compound, space group, case, functional, remark, result, experimental value
GeSn5, P3m1, -, GGA-PBEsol, -, volume 32.6 Å³ per atom, -
NiCuZn₂, "Pmmm, No. 47", -, vdW-DF-cx, without LO-TO splitting, highest optical phonon frequency at Γ 261 cm⁻¹, -
quartz (silicon dioxide), "P3₂21, No. 154", -, GGA-PBE, -, theoretical Eg 5.71 eV, "band gap 9.0 eV (quartz, approximate)"
MnFeCo₃Ni₃, "P-4m2, No. 115", +1.2% isotropic strain within the (001) plane, GGA-PBEsol, -, volume 10.7 Å³ per atom, -
Au2Bi, Fd-3m, -, GGA-PBEsol, -, formation energy from the elements -0.07 eV per atom, -
HfSi₃CGe₃, "Pmm2, No. 25", -1% isotropic strain within the (100) plane, GGA-PBEsol, -, ΔE vs. the undeformed cell 2.058 meV/atom; average of the two in-plane principal stresses (tension taken as positive) -1.703 GPa, -
L10 NiFe, P4/mmm, +0.75% biaxial strain in the (001) plane, AM05, -, DOS near EF (about ±0.2 eV) 0.641 states/eV per atom; average electron speed at the Fermi level 4.526 10⁵ m/s; spin polarisation in the vicinity of the Fermi level -45.67 %; maximum atom-resolved spin moment 2.599 Bohr magnetons, "unstrained NiFe (alloy, Fm-3m): ordered moment 2.6 μB (for Fe, neutron diffuse scattering)"
TiMoN2, P-3m1, -, MACE-MPA-0 (machine-learned potential), -, incompressibility 360 GPa, -
SnHfO4, P-421m, -1.5% uniaxial strain along [110], rev-vdW-DF2, -, theoretical Eg 2.66 eV, -
BN, F-43m, "+3% uniaxial strain along [111], other dimensions held", GFN1-xTB (tight binding), without LO-TO splitting, highest optical phonon frequency at Γ 995 cm⁻¹, "unstrained BN (zinc blende (cubic), F-43m): highest zone-centre phonon 1056 cm⁻¹ (Raman scattering)"
indium monobismuthide, "R-3m, No. 166", -, vdW-DF2, -, volume 36.8 Å³ per atom, InBi (P4/nmm): volume 29.88 Å³/atom (diffraction)
D023-ZrGa₃, -, -, GGA-PBEsol, -, volume 16.7 Å³ per atom, -